First-principles data

Q: What does SevenNet-0 (machine-learned potential) give for cubic cobalt monogermanide (P = 20 GPa)?
A: The frequency of the lowest Γ-point optical mode (negative values denote imaginary frequencies) is 126.5 cm^-1.

Q: What does PET-OMAD-S+D3(BJ) (machine-learned potential) give for GaAl2B3N6 (Amm2, No. 38)?
A: The atomic volume is 10.9 Å³/atom.

Q: What does HSE06@PBE give for elpasolite Na2LiAlH6 (+1% axial strain in the [110] direction)?
A: The calculated VBM–CBM gap is 3.71 eV.

Task: estimate the MEAM (force field) result for Bh CoPt (P-6m2, No. 187) (P = 6 GPa).
Answer: atomic volume 13.3 Å³/atom
As measured, CoPt (P4/mmm) at ambient pressure has a volume of 13.34 Å³/atom (diffraction).